Computed values

crystal  symmetry  case  theory  calculated band gap [eV]  measured
InGaSbAs  R3m  -  AM05  0.00  -
rhombohedral WZr₂HfI₁₂  R3̄m  -  HSE06  0.00  -
monoclinic InGa₃O₆  Cm  -  SCAN  2.14  (In0.25Ga0.75)2O3 (alloy): band gap = 4.55 eV (film)
rhombohedral GaCuC₂O₆  R3̄  using the CuInC₂O₆ cell parameters  GGA-PBE  0.67  -
Ni3AgIn6  P3m1  -1.2% biaxial strain in the (11-20) plane  GGA-PBEsol  0.00  -
rhombohedral GaInSc₂O₆  R3  [0001] axis strained uniaxially by -1%  HSE06  5.01  -
InGaS2  P-6m2  on the lattice of InGaSe2  WC  0.40  -
rhombohedral SnPbLa₂O₆  R3̄  [112̄0] axis strained uniaxially by +2.4%  HSE06@PBE  3.68  -
Li4C2PN3  Amm2  +1.2% uniaxial strain along [001]  HSE06@PBE  3.02  -
orthorhombic perovskite barium metatitanate  -  +3.6% biaxial strain parallel to (001)  GW (G0W0 from PBEsol)  3.64  unstrained BaTiO3 (perovskite, P4mm): band gap = 3.3 eV (approximate)
monoclinic GeSi₂N₄  Cc  -0.5% biaxial strain parallel to (010)  GLLB-SC  4.92  -
rutile FeF2  P42/mnm  -  PBE+U  3.16  -
Ga3P2As  Cc  -1% biaxial strain in the (001) plane  LDA  1.22  -
Ta3Nb2C5  R-3m  -  LDA (VWN)  0.00  -
cubic dipotassium sodium aluminum hexafluoride  Fm3̄m  -0.75% biaxial strain parallel to (111)  HSE06@PBE  9.14  -
cuprite red copper oxide  -  +1.5% (001) biaxial strain, out-of-plane dimension fixed  TASK  0.90  unstrained Cu2O (cuprite, Pn-3m): band gap = 2.17 eV (single crystal, 1.2 K, optical absorption)